r2SCAN predicts that rhombohedral LiMo₄N₅ in No. 160 has a theoretical energy band gap of 0.0 eV. HSE06+D3 gives tetragonal AgCu₂PSe₄ in No. 121 a theoretical energy band gap of 1.5 eV. HSE06 predicts that bixbyite-type Zr₂ON₂ in No. 73 has a theoretical energy band gap of 2.7 eV. rVV10 predicts that hexagonal In₂MoS₂ in No. 194 has a theoretical energy band gap of 0.0 eV. HSE06 predicts that tetragonal MgHgSn₂P₄ in No. 121 has a theoretical energy band gap of 1.0 eV. Experimentally, Al2SiO5 (Pnma) has a band gap of 9.1 eV (single crystal, XPS valence edge plus core-level electron energy loss onset). HSE06 predicts that Al2SiO5 in Cmc21 has a theoretical energy band gap of 5.9 eV. r2SCANh predicts that Zn4Se3S in P-43m has a theoretical energy band gap of 2.6 eV. Experiment gives SrTa2O6 (phase not stated) a band gap of 4.4 eV (powder). G0W0 with spin-orbit coupling gives orthorhombic SrTa₂O₆ (strontium metatantalate) in No. 38 a theoretical energy band gap of 4.4 eV. HSE06 predicts that triclinic Tl₂MgNiGaAl₉F₃₆ in No. 2 has a theoretical energy band gap of 6.5 eV. r2SCAN+rVV10 predicts that hexagonal ScZrN₂ in No. 194 has a theoretical energy band gap of 0.0 eV. r2SCAN0 predicts that trigonal AlGeO₃ in No. 162 has a theoretical energy band gap of 6.5 eV. HSE06 predicts that orthorhombic SeO₂ (selenious anhydride) in No. 33 has a theoretical energy band gap of 4.2 eV. In the lab, ZrTiO4 (alloy, Pbcn) shows a band gap of 3.65 eV (diffuse reflectance at room temperature). HSE06 predicts that orthorhombic ZrTiO₄ (zirconium titanate) in No. 29 has a theoretical energy band gap of 4.8 eV. Experiment gives ZnSiAs2 (I-42d) a band gap of 1.7 eV (chalcopyrite, 300 K, direct). HSE06 gives chalcopyrite zinc silicon diarsenide in No. 122 a theoretical energy band gap of 1.8 eV. HSE06 predicts that rhombohedral CaHf₅TiTaCo₇Sb₈ in No. 160 has a theoretical energy band gap of 0.0 eV. vdW-DF3-opt2 gives monoclinic GeTe₂O₈ in No. 12 a theoretical energy band gap of 0.8 eV. r2SCANh gives monoclinic HgZnSi₂As₃P in No. 7 a theoretical energy band gap of 1.5 eV. Measurements on AgBiSe2 (P-3m1) find a band gap of 0.6 eV (at an unstated temperature). HSE06 predicts that rhombohedral silver bismuth diselenide in No. 166 has a theoretical energy band gap of 0.7 eV. Experimentally, Cu2ZnSiS4 (wurtz-stannite, Pmn21) has a band gap of 3.1 eV (indirect, E parallel to c, extrapolated to 0 K). HSE06 predicts that wurtzite-kesterite CZSiS has a theoretical energy band gap of 3.0 eV. HSE06 gives cubic ReTeS in No. 216 a theoretical energy band gap of 0.6 eV. HSE06 predicts that triclinic Ga₃OCl₅ in No. 2 has a theoretical energy band gap of 4.7 eV. r2SCAN+U gives triclinic MgNiP₂O₇ in No. 1 a theoretical energy band gap of 3.7 eV. HSE06 predicts that RbSn2B7N7(PF6)F4 in Pc has a theoretical energy band gap of 4.4 eV. HSE06 gives monoclinic LiSr₃Y₃Sn₅O₁₈ in No. 11 a theoretical energy band gap of 4.0 eV.